Computed values

CsTlMo2F6 (space group C2)
functional: r2SCAN+U
largest atomic magnetic moment: 2.22 μ_B
magnetisation μ0M: 0.00 T
magnetic energy difference ΔE = E_other − EFM (lowest-energy other order): -9 meV per magnetic atom

LiPaO3 (space group R3c)
functional: DFT-r2SCAN
mean atomic volume: 13.2 A^3/atom

AlO(OH) (space group I212121)
functional: DFT-PBE
heat of formation: -2.14 eV/atom
lab value: AlO(OH) (boehmite, Cmcm): formation enthalpy -1000 kJ/mol (298 K)

BaPt2 (space group Fd-3m), element: H
functional: DFT-r2SCAN
average binding energy Eb of H in the voids of the host lattice: 0.09 eV/atom
volume increase of the H-filled structure relative to the unfilled host: 56.6 %
moles of H atoms taken up per mole of host formula units: 6
energy above the convex hull of competing phases when fully loaded with hydrogen: 141 meV per atom
hydrogen-induced volume expansion per H atom: 6.0 Å3

La2Bi4O6Te3 (space group C2/m)
functional: r2SCAN+rVV10
net spin moment: 0.00 μ_B/atom

AuInTe2 (space group Ibam)
functional: r2SCAN+rVV10
modulus of rigidity: 13 GPa
tensile modulus: 34 GPa

NaSr2GdTe4 (space group Cmmm)
functional: DFT-r2SCAN
heat of formation: -1.78 eV/atom

WOF3 (space group C2)
functional: r2SCAN+U+rVV10
mean atomic volume: 12.9 A^3/atom

Dy3MgBi4 (space group R3m)
functional: DFT-r2SCAN
remark: 4f moments left out
net spin moment: 0.00 μ_B/atom

TbReSi2 (space group Cmcm)
functional: DFT-PBE
remark: 4f moments left out
net spin moment: 0.00 μ_B/atom

Tl2PdBr5Cl (space group I4mm)
functional: r2SCAN+rVV10
heat of formation: -0.71 eV/atom

Cs5PtAu3 (space group Aea2)
functional: DFT-HSE06
theoretical Eg (direct): 1.95 eV

YbPo2 (space group I4/mcm)
functional: DFT-r2SCAN
ρ: 9.83 g cm⁻³
E_coh per atom: 3.10 eV/atom
total density of states (TDOS) at EF: 0.38 per eV per atom

Nb2MnB6 (space group P6/mmm)
functional: DFT-r2SCAN
mean atomic volume: 8.8 A^3/atom

Cd2TcO4 (space group Pbam)
functional: DFT-r2SCAN
ρ: 7.45 g cm⁻³
energy above the convex hull of competing phases: 4 meV per atom
E_coh per atom: 4.26 eV/atom

Nb2Mn3Si (space group P63/mmc)
functional: DFT-r2SCAN
ρ: 7.67 g cm⁻³
energy above the convex hull of competing phases: 15 meV per atom
E_coh per atom: 4.85 eV/atom
total density of states (TDOS) at EF: 0.83 per eV per atom

Li4NbSe2Cl3 (space group R-3m)
functional: r2SCAN+rVV10
ρ: 3.78 g cm⁻³
energy above the convex hull of competing phases: 11 meV per atom
E_coh per atom: 4.03 eV/atom

BaIBr (space group P-62m)
functional: r2SCAN+rVV10
mean atomic volume: 36.8 A^3/atom

Si4BiAs5 (space group P-3m1)
functional: DFT-HSE06
theoretical Eg: 0.30 eV

U2WC3 (space group P-3m1)
functional: DFT-r2SCAN
ρ: 14.73 g cm⁻³
energy above the convex hull of competing phases: 117 meV per atom
E_coh per atom: 7.18 eV/atom
total density of states (TDOS) at EF: 0.70 per eV per atom

K2PdBi2 (space group Cmcm)
functional: DFT-HSE06
theoretical Eg: 0.68 eV

Cu3FePdO8 (space group Cm)
functional: DFT-r2SCAN
ρ: 5.67 g cm⁻³
energy above the convex hull of competing phases: 79 meV per atom
E_coh per atom: 4.04 eV/atom

Ti3Ru4B3 (space group P63mc)
functional: DFT-PBEsol
heat of formation: -0.53 eV/atom

BaZnOS (space group Cmcm)
functional: DFT-HSE06
mean atomic volume: 19.6 A^3/atom
lab value: volume 19.47 Å³/atom (240 K, diffraction)